- ZrHfGe2Si2 in C2: DFT (PBEsol) density 7.810 g/cm^3, average nearest-neighbor distance 2.670 angstrom, cell parameter a 5.111 angstrom, unit cell dimension b 8.712 angstrom, c 5.174 angstrom, β (conventional cell) 119.6 °
- AlN in #194, P63/mmc starting geometry: DFT (PBEsol) density 3.903 g/cm^3, average nearest-neighbor distance 2.062 angstrom, cell parameter a 2.827 angstrom, c 5.039 angstrom, minimum distance from Al to any other atom 2.062 angstrom [observed: AlN (phase not stated): density 3.26 g/cm³ (298 K, hexagonal)]
- Nd2PtO4 in #69: DFT (PBEsol) density 9.156 g/cm^3, average nearest-neighbor distance 2.030 angstrom, cell parameter a 5.457 angstrom, unit cell dimension b 5.509 angstrom, c 13.21 angstrom, avg. NN distance at the Pt site (4 neighbors) 1.939 angstrom
- Zn2GaAl3O8 in Cm: DFT (PBE) density 4.713 g/cm^3, average nearest-neighbor distance 1.920 angstrom, cell parameter a 17.28 angstrom, unit cell dimension b 3.110 angstrom, c 5.398 angstrom, β (conventional cell) 95.96 °
- orthorhombic MgSiN2 in Pna21: DFT (PBEsol) density 3.132 g/cm^3, average nearest-neighbor distance 1.827 angstrom, cell parameter a 5.277 angstrom, unit cell dimension b 6.470 angstrom, c 4.994 angstrom, avg. NN distance at the Mg site (4 neighbors) 2.092 angstrom [observed: density 3140 kg/m³ (ceramic, 300 K), a = 5.282, b = 6.459, c = 4.986 Å (293 K, powder XRD, on the paper's own axes)]
- La3ScO6 in Cm: DFT (PBE) density 5.519 g/cm^3, average nearest-neighbor distance 2.223 angstrom, cell parameter a 13.53 angstrom, unit cell dimension b 3.871 angstrom, c 6.569 angstrom, β (conventional cell) 102.6 °
- YLaAl2O6 in #14: r2SCAN meta-GGA density 4.739 g/cm^3, average nearest-neighbor distance 1.851 angstrom, cell parameter a 5.271 angstrom, unit cell dimension b 5.375 angstrom, c 10.57 angstrom, β (conventional cell) 117.9 °
- GeBi2Sb2Se7 in #156: rev-vdW-DF2 density 6.586 g/cm^3, average nearest-neighbor distance 2.859 angstrom, cell parameter a 4.094 angstrom, c 22.35 angstrom, mean first-shell distance ⟨R⟩ for the Se site 2.927 angstrom
- ordered PdGe0.25Si0.75 in #146: DFT (PBE) density 8.076 g/cm^3, average nearest-neighbor distance 2.571 angstrom, cell parameter a 6.876 angstrom, c 8.775 angstrom, avg. NN distance at the Pd site (13 neighbors) 2.830 angstrom
- Ta3MoS7Se in #156: r2SCAN+D3(BJ) density 6.715 g/cm^3, average nearest-neighbor distance 2.461 angstrom, cell parameter a 3.302 angstrom, c 24.68 angstrom, avg. NN distance at the Ta site (6 neighbors) 2.462 angstrom
- Ni2ZnTi in #225: DFT (PBEsol) density 7.898 g/cm^3, average nearest-neighbor distance 2.507 angstrom, cell parameter a 5.789 angstrom, avg. NN distance at the Ti site (8 neighbors) 2.507 angstrom
- InGaAlP3 in #20: DFT (PBEsol) density 3.851 g/cm^3, average nearest-neighbor distance 2.397 angstrom, cell parameter a 5.584 angstrom, unit cell dimension b 16.84 angstrom, c 5.586 angstrom
- orthorhombic YCrO3, ferromagnetic (010) planes stacked antiferromagnetically: DFT (PBE) density 5.636 g/cm^3, average nearest-neighbor distance 2.046 angstrom [observed: YCrO3 (perovskite, Pnma): density 5.746 g/cm³ (from unit-cell volume)]
- PdAu3Sn in #156: r2SCAN meta-GGA density 13.79 g/cm^3, average nearest-neighbor distance 2.735 angstrom, cell parameter a 4.482 angstrom, c 5.649 angstrom, avg. NN distance at the Sn site (8 neighbors) 2.910 angstrom
- VNbCN in #160: DFT (PBE) density 7.004 g/cm^3, average nearest-neighbor distance 2.118 angstrom, cell parameter a 3.059 angstrom, c 14.91 angstrom, avg. NN distance at the V site (6 neighbors) 2.128 angstrom
- NbPI in P3m1: PBE+D3(BJ) density 6.354 g/cm^3, average nearest-neighbor distance 2.606 angstrom, cell parameter a 3.526 angstrom, c 6.087 angstrom, avg. NN distance at the P site (3 neighbors) 2.469 angstrom
- BiSbSe2 in #156: PBE+D3(BJ) density 7.219 g/cm^3, average nearest-neighbor distance 2.894 angstrom, cell parameter a 4.157 angstrom, c 22.54 angstrom, mean first-shell distance ⟨R⟩ for the Se site 3.037 angstrom
- ZnSiP2 in #31: DFT (PBE) density 3.304 g/cm^3, average nearest-neighbor distance 2.254 angstrom [observed: ZnSiP2 (I-42d): density 3.39 g/cm³ (X-ray)]
- Sc2InY2N5 in R-3m: DFT (PBEsol) density 5.918 g/cm^3, average nearest-neighbor distance 2.314 angstrom, cell parameter a 3.312 angstrom, c 40.10 angstrom, avg. NN distance at the Y site (6 neighbors) 2.384 angstrom
- B2NP in P-6m2: rev-vdW-DF2 density 2.253 g/cm^3, average nearest-neighbor distance 1.686 angstrom, cell parameter a 2.920 angstrom, c 6.648 angstrom, avg. NN distance at the P site (3 neighbors) 1.686 angstrom
- Ga4Te2SeS in #156: PBE+D3(BJ) (remark: doubtful) density 5.041 g/cm^3
- Ti2ZrS6 in #164: r2SCAN+D3(BJ) density 3.454 g/cm^3, average nearest-neighbor distance 2.469 angstrom, cell parameter a 3.503 angstrom, c 17.16 angstrom, avg. NN distance at the Ti site (6 neighbors) 2.440 angstrom
- Li2TaNbS6 in #146: DFT (PBE) density 4.093 g/cm^3, average nearest-neighbor distance 2.373 angstrom, cell parameter a 6.315 angstrom, c 16.92 angstrom, avg. NN distance at the S site (4 neighbors) 2.532 angstrom
- Sr2CuWSe6 in #225: DFT (PBE) density 5.907 g/cm^3, average nearest-neighbor distance 2.709 angstrom, cell parameter a 10.03 angstrom, avg. NN distance at the Se site (2 neighbors) 2.507 angstrom